trigonal ordered InTe₀.₂₅Se₀.₂₅S₀.₅ (space group P3m1) was studied in PET-MAD-S 1.6+D3(BJ) (machine-learned potential), where its cell volume per atom equals 29.2 Å3/atom.

Within HSEsol, AgInPBr (space group I212121) (at 4 GPa) is found to have a calculated smallest direct gap of 1.405 eV.

Within PET-OMat-S (machine-learned potential), rhombohedral ordered Ta₀.₆Nb₀.₄C (space group R3̄m) is found to have an elastic stiffness constant C44 of 203.6 GPa.

Within PET-OMat-S (machine-learned potential), InGaSb2 (space group P3m1) (remark: without LO-TO splitting) is found to have a highest optical phonon frequency at Γ of 190 cm^-1.

In experiments on Ti (P63/mmc), the volume is 17.66 Å³/atom (diffraction). Within EAM (force field), cubic Ti (space group Fm3̄m) is found to have a cell volume per atom of 17.9 Å3/atom.

Within SevenNet-l3i5 (machine-learned potential), tetragonal MnCoPd₃Cu₃ (space group P4̄m2) is found to have a cell volume per atom of 13.5 Å3/atom.

Within rev-vdW-DF2, trigonal ScGe₂SbSe₅ (space group P3m1) is found to have an a of 3.961 Å, a cell length c of 15.98 Å, a D_calc of 5.405 g/cm^3, a mean nearest-neighbour distance of 2.744 Å, a min. Sb–1NN distance of 2.771 Å and a longest Sb–neighbour distance in the first coordination sphere of 3.062 Å.

Within DFT (PBE), PrNi9Si2 (space group I41/amd) is found to have a formation enthalpy of -0.46 eV atom⁻¹.

tetragonal ordered AuCl₀.₇₅Br₀.₂₅ (space group P4/mmm) was studied in PW91 (remark: doubtful), where its N(E) within ~0.2 eV of EF equals 0.224 states/eV per atom.

A 2D form of SnO was studied in rSCAN, where its electron affinity χ equals 2.46 eV.

monoclinic ordered Zn₀.₅Cd₀.₅In₂Se₄ (space group C2) was studied in r2SCAN meta-GGA, where its min. Se–1NN distance equals 2.489 Å and its longest Se–neighbour distance in the first coordination sphere equals 2.653 Å.

Within MACE-MPA-0+D3(BJ) (machine-learned potential), InGa3Se2S2 (space group P3m1) (+3% uniaxial strain along [1-100]) (remark: without LO-TO splitting) is found to have a highest optical phonon frequency at Γ of 304 cm^-1.